crystal	space group	case	method	bulk elastic modulus [GPa]	observed
tetragonal Ta5OsB4	P4/m	-	GGA-PBE	283	-
PdCr2O6	P42/mnm	-	GGA-PBE	227	-
rock-salt lead(II) selenide	Fm-3m	-	r²SCAN+rVV10	54	bulk modulus = 50 GPa
cubic lead hafnate	-	-	r²SCAN	179	PbHfO3 (orthorhombic perovskite, Pbam): bulk modulus = 142 GPa
orthorhombic La2Ni3As4	C222	-	r²SCAN	104	-
rhombohedral thallium bismuth telluride	R-3m	-	r²SCAN+rVV10	35	-
orthorhombic Zr3CP	Cmcm	-	r²SCAN	165	-
hexagonal TmMg3	P6_3/mmc	-	GGA-PBE	41	-
tetragonal KSn2Cl5	I4/mcm	-	r²SCAN+rVV10	18	-
tetragonal HfTiN2	P4/nmm	-	r²SCAN	268	-
orthorhombic RbBe2CN3	Cmcm	-	r²SCAN+rVV10	78	-
tetragonal MnPt5As	P4/mmm	-	r²SCAN	210	-
rhombohedral Rb3TlLa2O4	R-3m	without spin polarization	r²SCAN	48	-
tetragonal HoCo4B4	P4_2/nmc	-	GGA-PBE	234	-
CrB-type tantalum monoboride	-	-	r²SCAN	301	bulk modulus = 302 GPa (compression measurement)
cubic Th8C	Fm-3m	-	r²SCAN+rVV10	52	-